Computed values

Crystal, Symmetry, Theory, Result, expt.
NaMgAlF6, I-4, hybrid DFT (HSE06), theoretical min. direct gap 9.53 eV, -
Bi₂Au₂AgRb₃, C2/m, r2SCAN+rVV10, V/N 33 Å^3/atom, -
TiMn6Ga2Ge4, P6/mmm, DFT-PBE, heat of formation -0.2 eV atom⁻¹, -
monoclinic Cu₂SiS₃, -, DD-r2SCANH with spin-orbit coupling, theoretical band gap 2.6 eV, band gap = 2.56 eV (powder)
Rh₄Co₃Li, Im-3m, DFT (r2SCAN), heat of formation -0.1 eV atom⁻¹, -
Ca3TeO6, P21/c, DFT (r2SCAN), high-frequency dielectric constant ε∞ (r2SCAN) 3.43, -
MnBe₂O₃, Cc, DFT (r2SCAN), V/N 8 Å^3/atom, -
NaO₃, Imm2, DFT (r2SCAN), theoretical density 2.26 g/cm3; energy relative to competing phases 31 meV atom⁻¹; energy of cohesion 3.02 eV atom⁻¹, -
WTaC, P3m1, DFT (r2SCAN), theoretical density 15.93 g/cm3; energy relative to competing phases 97 meV atom⁻¹; energy of cohesion 8.21 eV atom⁻¹; DOS at the Fermi level 0.32 per eV per atom, -
FeAgSe₂, Pna2₁, DFT (r2SCAN), net magnetic moment μ 0.0 μB/atom, -
CoFe, P6₃/mmc, DFT-PBE, V/N 11 Å^3/atom, CoFe (Pm-3m): volume = 11.66 Å³/atom (diffraction)
Tl₃SbSe₃, R3m, optB86b-vdW, theoretical min. direct gap 0.19 eV, -
GaNi₃Li₄Ge₂, R-3m, DFT (r2SCAN), V/N 12 Å^3/atom, -
Ba2Ga3GeH3, P3m1, DFT (r2SCAN), net magnetic moment μ 0.0 μB/atom, -
SnInIr, Fddd, DFT (r2SCAN), V/N 20 Å^3/atom, -
Ni₄LaSi, Cmmm, DFT (r2SCAN), modulus of elasticity in shear 57.9 GPa; elastic modulus (E) 154 GPa, -
Sr2NiO3Cl, P4/nmm, r2SCAN+U, theoretical density 4.89 g/cm3; energy relative to competing phases 15 meV atom⁻¹; DOS at the Fermi level 0.19 per eV per atom, -
Ni₂ZrSi₂, I4/mmm, DFT (r2SCAN), modulus of elasticity in shear 90 GPa; elastic modulus (E) 231 GPa, -
BaSb₂O₆, P-31m, DFT (r2SCAN), high-frequency dielectric constant ε∞ (r2SCAN) 3.21, -
BeCl₂, I-43d, DFT (r2SCAN), heat of formation -1.6 eV atom⁻¹, BeCl2 (phase not stated): formation enthalpy = -490.4 kJ/mol (298.15 K)
TmPd2Ge2, I4/mmm, DFT (r2SCAN), heat of formation -0.8 eV atom⁻¹, -
Ni₂MnHf, Fm-3m, DFT (r2SCAN), B0 157 GPa, -
RbFeCl4, R-3m, r2SCAN+U+rVV10, V/N 26 Å^3/atom, "RbFeCl4 (Pnma): volume = 31.08 Å³/atom (293 K, diffraction)"
ZnCsSb, P-6m2, hybrid DFT (HSE06), theoretical min. direct gap 1.29 eV, -
MnReLu, Imma, DFT (r2SCAN), site magnetic moment (max.) 3.01 Bohr magnetons; spontaneous magnetization 0.00 T; absolute DOS spin polarization at EF 0.0 %; FM stabilisation energy against the most favourable competing order -237 meV per magnetic atom, -
LiC₃I, P-3, r2SCAN+rVV10, theoretical band gap 0.0 eV, -
AuRhNb₆, Pm-3, DFT (r2SCAN), heat of formation -0.2 eV atom⁻¹, -
TiV(BO3)2, R-3, r2SCAN+U, heat of formation -2.8 eV atom⁻¹, -
Sn₂FeFrO₆, P-1, r2SCAN+U, net magnetic moment μ 0.0 μB/atom, -
Mg₂CaF₆, P6₃/mcm, DFT (r2SCAN), theoretical density 2.97 g/cm3; energy relative to competing phases 39 meV atom⁻¹; energy of cohesion 5.13 eV atom⁻¹, -
ZnAuYb, P6₃/mmc, DFT-PBE, theoretical density 11.21 g/cm3; energy relative to competing phases 22 meV atom⁻¹; energy of cohesion 2.59 eV atom⁻¹; DOS at the Fermi level 0.74 per eV per atom, -
Ca₄Rb₃Cs₅Cl₁₆, P4mm, r2SCAN+rVV10, heat of formation -2.6 eV atom⁻¹, -